DFT results

## Ba2LaRuO6 in P-1, #2
MS-B86bl results
remark: not the ground state
largest atomic spin magnetic moment: 2.053 μ_B
measured: ordered moment = 1.96 μB (powder, for Ru, neutron diffraction)

## Fr$_2$MnI$_2$Cl$_4$ in I4/mmm, no. 139, +0.5% biaxial strain parallel to (001)
HSEsol results
largest atomic spin magnetic moment: 3.658 μ_B
E$_{strained}$ − E$_{unstrained}$: -37.43 meV/atom
mean in-plane normal stress in the tension-positive convention: 0.120 GPa

## Na$_3$Ti$_2$CoO$_6$ in C2/m, no. 12
PBEsol results
largest atomic spin magnetic moment: 2.114 μ_B
energy relative to the composition-weighted average of NaCoO$_2$ and NaTiO$_2$ in their R$\bar{3}$m forms: -93.13 meV/atom

## titanium(III) chloride in R$\bar{3}$, no. 148, at 3 GPa
HSE06+D3(BJ) results
largest atomic spin magnetic moment: 0.856 μ_B

## Ag$_2$FeInO$_4$ in C2/m, no. 12
HISS results
largest atomic spin magnetic moment: 4.267 μ_B

## TaFe$_2$Al in Fm$\bar{3}$m, no. 225, same cell size and shape as VFe$_2$Al
LDA results
largest atomic spin magnetic moment: 0.000 μ_B

## Rb$_2$MnSnS$_4$ in I$\bar{4}$2m, no. 121
PBEsol results
largest atomic spin magnetic moment: 4.188 μ_B

## ilmenite-type ZnMnO$_3$
DSH results
largest atomic spin magnetic moment: 2.970 μ_B

## WVTe$_4$ in R3m, no. 160
HSE06 results
largest atomic spin magnetic moment: 1.487 μ_B

## Ca$_2$NiPd in Fm$\bar{3}$m, no. 225, same cell size and shape as Ca$_2$PtPd
HSEsol results
remark: doubtful
largest atomic spin magnetic moment: 0.508 μ_B

## wolframite-type NiMoO4 in P2/c, +1% biaxial strain in the (010) plane
HSE12s results
remark: not the ground state
largest atomic spin magnetic moment: 1.807 μ_B
E$_{strained}$ − E$_{unstrained}$: 1.937 meV/atom
mean in-plane normal stress in the tension-positive convention: 2.913 GPa
measured: unstrained NiMoO4 (C2/m): ordered moment = 1.45 μB (for Ni, 1.5 K, neutron powder diffraction)

## Mg$_3$VO$_4$ in Cmmm, no. 65
HISS results
remark: not the ground state
largest atomic spin magnetic moment: 2.431 μ_B

## MnCr$_2$Se$_4$ in P$\bar{1}$, no. 2, -3% biaxial strain parallel to (001)
HSE06 results
largest atomic spin magnetic moment: 4.334 μ_B

## NaGdSe$_2$ in R$\bar{3}$m, no. 166
r2SCAN50 results
largest atomic spin magnetic moment: 7.060 μ_B

## CuSO4 in I-4, on the lattice of AgSO4
PBEsol+SOC results
largest atomic spin magnetic moment: 0.615 μ_B
largest orbital moment magnitude on any atom: 0.131 μ_B
measured: unstrained CuSO4 (Pnma): ordered moment = 1 μB (powder, for Cu, neutron diffraction)

## PdRuF6 in R-3, +0.5% biaxial strain in the (0001) plane
PBEsol results
remark: doubtful: a reported test of magnetic order or of stability may not show what is said of it
largest atomic spin magnetic moment: 1.052 μ_B

## iron(II) pyrophosphate in C2/m, no. 12
mTASK results
largest atomic spin magnetic moment: 3.787 μ_B

## VSnS$_2$Se$_2$ in P$\bar{3}$m1, no. 164, -1% biaxial strain parallel to (0001)
HSEsol results
largest atomic spin magnetic moment: 1.406 μ_B

## GdScO$_2$ in R$\bar{3}$m, no. 166, same cell size and shape as LuScO$_2$
MS-B86bl results
largest atomic spin magnetic moment: 6.803 μ_B

## gadolinium aluminate in R$\bar{3}$c, no. 167
r2SCANh results
largest atomic spin magnetic moment: 6.783 μ_B
measured: GdAlO3 (Pnma): ordered moment = 6.1 μB (for Gd, below 0.83 of the Néel temperature, neutron diffraction)

## NbVF$_6$ in I4/mmm, no. 139, biaxially strained by +4.5% in the (001) plane, cell otherwise fixed
HSE06 results
largest atomic spin magnetic moment: 2.464 μ_B
E$_{strained}$ − E$_{unstrained}$: 41.15 meV/atom
mean in-plane normal stress in the tension-positive convention: 7.636 GPa

## ferric arsenate in I4$_1$md, no. 109
MS-B86bl results
largest atomic spin magnetic moment: 2.748 μ_B
measured: FeAsO4 (P21/c): ordered moment = 4.01 μB (for Fe, 4.2 K, time-of-flight neutron powder diffraction)

## LiMnBr$_4$ in I$\bar{4}$, no. 82
HSE06 results
largest atomic spin magnetic moment: 3.956 μ_B

## GdGa3O6 in R3, +1.2% uniaxial strain along [0001]
MGGAC results
largest atomic spin magnetic moment: 6.794 μ_B